Simulation summary

compound	space group	system	functional	remark	result	measured
Ba2P	I41/amd	-	r2SCAN	doubtful	resistivity from phonons at 300 K (in the basal plane) 90.24 μΩ cm; resistivity from phonons at 300 K (along c) 126.3 μΩ cm; electron-phonon coupling constant λ 0.306; electrons' mean free path at 300 K 4.497 nm	-
trigonal ordered ZrS$_{0.5}$Se$_{0.5}$Te	P3m1	at 1 gigapascals	HSE06+D3(BJ)	-	lowest optical phonon at the zone centre (negative if imaginary) 36.40 cm⁻¹	-
rhombohedral BePb$_{4}$S$_{5}$	R$\bar{3}$m	-	MS1	-	density of states within about 0.2 eV of the Fermi level 0.019 states/eV per atom	-
tetragonal Ga$_{2}$SnTe	I$\bar{4}$2d	-	HSE06	-	volume 30.1 Å³/atom	-
trigonal CaMgZn$_{2}$Al$_{2}$	P$\bar{3}$m1	-	r2SCAN	-	resistivity times mean free path, ρλ (along c) 18.02 10⁻¹⁶ Ω m²	-
monoclinic Be$_{3}$ZnSe$_{3}$Te	Pm	-	PBEsol	without LO-TO splitting	highest zone-center phonon frequency 515 cm-1	-
orthorhombic magnesium dioxide	Cmcm	-	r2SCAN	-	computed smallest direct gap 3.214 eV	MgO2 (Pa-3): optical gap 4.41 eV (nanostructure, UV-Vis absorption)
orthorhombic Cu$_{3}$TaS$_{2}$Te$_{2}$	Cmm2	at 2 gigapascals	PBEsol	without LO-TO splitting	highest zone-center phonon frequency 402 cm-1	-